According to LDA, a neutral Al vacancy in NbRu2Al (P4/mmm) (32-atom cell, from the pure elements) has an E_f of 3.67 eV.
According to PET-OMAD-S (machine-learned potential), hexagonal moly disilicide(11-20) surface (3.8 Å thin film) has a surface energy per unit area of 2.43 J m⁻².
According to r²SCAN, RuNiGeSi (P21) has a formation energy per atom of -0.40 eV atom⁻¹.
According to PET-MAD-S 1.6 (machine-learned potential), the (10-11) surface of RhRu2 (P-3m1) (11.0 Å film) has a surface energy per unit area of 3.02 J m⁻².
According to PET-OMat-S (machine-learned potential), bcc Fe (Im-3m) has a volume of 11.4 Å³ per atom. When Fe (Im-3m) is measured, the volume is 11.78 Å³/atom (298 K, diffraction).
According to r2SCAN+rVV10, ilmenite nickel titanium trioxide (R-3) (remark: not the ground state) has a maximum site-projected spin moment of 1.627 μ_B. In experiments on NiTiO3 (R-3), the ordered moment is 2.3 μB (for Ni, neutron diffraction).
According to GGA-PBE, the (100) surface of Ta4NbC5 (C2/m) (9.1 Å film) has a density of states N(E) averaged over approximately EF ± 0.2 eV of 0.308 states/eV per atom.
According to r²SCAN, Si5C3Ge2 (Cm) has a volume of 13.9 Å³ per atom.
At the AM05 level, Fe incorporated on the Pd sublattice in LiPd2Sn (Fm-3m) (1/16 substitution) shows a density of states N(E) averaged over approximately EF ± 0.4 eV of 0.442 states/eV per atom, a DOS spin polarization near EF of -9.59 %, a total spin magnetic moment of the cell of 2.086 μ_B and a maximum site-projected spin moment of 2.283 μ_B.
At the GGA-PBE level, D0c Pt3Al(101) surface (6.7 Å thin film) shows a workfunction of 5.20 eV.
According to HSE06@PBE, anti-CdCl2-type dicesium oxide(11-20) surface (R-3m) (10.3 Å thin film) has a VBM depth below vacuum of 3.31 eV.
According to r²SCAN, a neutral Au vacancy defect (site 4 of 4) in Au3Ag (R-3m) (32-atom simulation cell) (remark: doubtful) has a density of states N(E) averaged over approximately EF ± 0.4 eV of 0.323 states/eV per atom.
According to HSE06@PBE, the (001) surface of ZrS2 (P21/c) (9.3 Å film) has a VBM depth below vacuum of 5.86 eV. When ZrS2 (P-3m1) is measured, the ionisation energy is 6.9 eV (single crystal, (001) face, photoemission threshold).
At the GGA-PBEsol level, the (001) surface of AgAl3 (C2/m) (4.8 Å film) shows a workfunction of 4.29 eV.
At the LDA level, C14 HfAl2(10-10) surface (13.5 Å thin film) (remark: doubtful: it includes the strain energy of another functional's geometry) shows a surface energy per unit area of 1.93 J m⁻².
At the rev-vdW-DF2 level, TiNbSi4 (Amm2) (remark: doubtful: it includes the strain energy of another functional's geometry) shows a formation energy per atom of -0.46 eV atom⁻¹.
At the GGA-PBE level, cotunnite strontium difluoride(010) surface (5.7 Å thin film) shows an electron affinity χ of 1.28 eV.
At the GGA-PBEsol level, Li4C2SO5 (C2) shows an energy of mixing ΔE_mix (reference states: Li2CO3 and Li2CS3, both in space group C2/c) of 30.33 meV atom⁻¹.
At the LDA level, a neutral Al antisite on the Ni site (site 1 of 2) in Co2Ni3Al5 (Cmmm) (40-atom simulation cell) shows a density of states N(E) averaged over approximately EF ± 0.4 eV of 0.461 states/eV per atom.
According to GGA-PBEsol, NaBaBi (P-62m) has a volume of 36.0 Å³ per atom. As measured, it has a volume of 36.16 Å³/atom (diffraction).
According to PBE+D3(BJ), AlIn (P4/mmm) (remark: doubtful: the cell and its end members may not have kept one structure) has a mixing energy relative to Al and In in the Fm-3m structure of 190.5 meV atom⁻¹.
At the PET-MAD-S 1.6 (machine-learned potential) level, the (010) surface of thenardite (Na2SO4) (Fddd) (9.8 Å film) shows a surface energy per unit area of 0.48 J m⁻².
According to GGA-PBEsol, Fe3CoPtNi(010) surface (Amm2) (7.4 Å thin film) has a magnetization M of 1.87 μB per atom.
According to GGA-PBEsol, the (0001) surface of In2O3 (P3121) (4.9 Å film) has an electron affinity χ of 5.62 eV. In the lab, In2O3 (Ia-3) shows an electron affinity of 4.5 eV.